Computed values

Experiment gives HgIn2Te4 (I-42m) a static permittivity of 11.06 (defect stannite, single crystal, in the basal plane, 300 K, infrared reflectivity). Within r2SCAN+D4, HgIn2Te4 in I-42m is found to have a static dielectric constant of 14.4.

Experimentally, MgS (Fm-3m) has a static permittivity of 11 (rock salt). B1 MgS was studied in r2SCANh, where its static dielectric constant equals 14.4.

In experiments on Mo3Bi2O12 (P21/c), the static permittivity is 19 (ceramic, at microwave frequency). Within DFT-PBE, alpha-Mo$_{3}$Bi$_{2}$O$_{12}$ (remark: it relaxed far from the starting structure) is found to have a static dielectric constant of 39.2.

Within r2SCAN, with HSE06's ε∞, FeBr$_{2}$ in P$\bar{3}$m1, trigonal is found to have a static dielectric constant of 10.5.

In experiments on GaCuS2 (I-42d), the static permittivity is 7.6. chalcopyrite GaCuS$_{2}$ was studied in HSE06+D3, where its static dielectric constant equals 8.5.

In the lab, ZrO2 (P42/nmc) shows a static permittivity of 26 (tetragonal, ceramic, 298 K, at 100 kHz). Within revPBE+D3, ZrO2 in P42/nmc is found to have a static dielectric constant of 63.0.

Within PBE+U, gadolinium orthoferrite in No. 62 is found to have a static dielectric constant of 32.3.

Experiment gives FeTbO3 (Pnma) a static permittivity of 22.6 (orthorhombic perovskite, single crystal, along b, 300 K, infrared reflectivity fit). orthoferrite FeTbO$_{3}$ was studied in PBEsol+U (remark: on the crystal relaxed again in that, with a U of 3.5 eV on Fe), where its static dielectric constant equals 26.6.

Measurements on LiIO3 (P63) find a static permittivity of 6.6 (for longitudinal-wave transducer element). Within DFT-PBEsol, hexagonal LiIO$_{3}$ is found to have a static dielectric constant of 8.9.

In the lab, CdSe (P63mc) shows a static permittivity of 10 (hexagonal). Within hybrid DFT (HSE06), wurtzite CdSe in P63mc is found to have a static dielectric constant of 9.4.

Experimentally, Al2O3 (R-3c) has a static permittivity of 9.8 (corundum, possibly at 500 C). Within BLYP, α-Al$_{2}$O$_{3}$ is found to have a static dielectric constant of 11.5.

Experimentally, GaAs (F-43m) has a static permittivity of 13.1 (zincblende, 298 K). Within DFT (r2SCAN), cubic GaAs is found to have a static dielectric constant of 13.6.